First-principles data

sperrylite (platinum diarsenide); rSCAN (remark: doubtful: it includes the strain energy of another functional's geometry); E_form -0.56 eV per atom [observed: formation enthalpy = -176 kJ/mol (give or take 0.051, at 298 K, from decomposition pressures by torsion effusion)]
Sn5STe4 (I4/mmm); PET-OMAD-S (machine-learned potential); E_form -0.30 eV per atom
AlCoO3 (Pm-3m); DFT-LDA (remark: doubtful: it includes the strain energy of another functional's geometry); E_form -1.24 eV per atom
PtFe (R-3m); DFT (PBE) (remark: doubtful: it includes the strain energy of another functional's geometry); E_form -0.12 eV per atom [observed: PtFe (P4/mmm): formation enthalpy = -46 kJ/mol (high-temperature direct synthesis calorimetry)]
AuGaGeTe4 (Ama2); DFT (PBE); E_form -0.10 eV per atom
SnZnSeTe (Pm); rVV10; E_form -0.34 eV per atom
In6Te2Se3S (Cm); PET-OMAD-S+D3(BJ) (machine-learned potential); E_form -0.36 eV per atom
CdZn3S4 (P-43m); TPSS (remark: doubtful: it includes the strain energy of another functional's geometry); E_form -0.71 eV per atom
Mo3CrS4Se4 (P3m1); DFT-LDA (remark: doubtful: it includes the strain energy of another functional's geometry); E_form -0.79 eV per atom
HgCrO3 (P4/mbm); PBE+U; E_form -1.32 eV per atom
TlFeHf2F11 (C2/m); PBE+U; E_form -3.57 eV per atom
PtReSe2Te2 (Pm); LAK (remark: doubtful: it includes the strain energy of another functional's geometry); E_form -0.06 eV per atom
Ti2Te2P, atomically thin sheet; PET-OMat-S (machine-learned potential); E_form -0.94 eV per atom
HgMgSeTe (R3m); MACE-MPA-0 (machine-learned potential); E_form -0.49 eV per atom
ordered Sn0.5Si0.5C (P3m1), ordered P3m1 structure with 38% unlike-atom pairs; PET-MAD-S 1.6 (machine-learned potential); E_form 0.37 eV per atom
TiSi2O6 (C2); rev-vdW-DF2 (remark: doubtful: it includes the strain energy of another functional's geometry); E_form -2.99 eV per atom
PdNi3GeSi3 (Pm); MACE-MPA-0 (machine-learned potential); E_form -0.46 eV per atom
ordered W0.5Mo0.5Si2 (P2); PET-OMat-S (machine-learned potential); E_form -0.36 eV per atom
Ta3VS10 (Amm2); WC; E_form -0.63 eV per atom
cobalt(II) telluride (P63/mmc); rSCAN (remark: doubtful: it includes the strain energy of another functional's geometry); E_form 0.05 eV per atom [observed: formation enthalpy = -37.6 kJ/mol, or -0.195 eV/atom (NiAs type, 298 K)]
SiPdGe (P4/nmm); PET-OMAD-S (machine-learned potential); E_form -0.01 eV per atom
Sn4ZrGe3 (P3m1); rSCAN (remark: doubtful: it includes the strain energy of another functional's geometry); E_form 0.19 eV per atom
GeAsO3 (Fm-3m); DFT (PBEsol); E_form -0.77 eV per atom
B3PAsSb (P3m1); DFT-LDA; E_form 0.08 eV per atom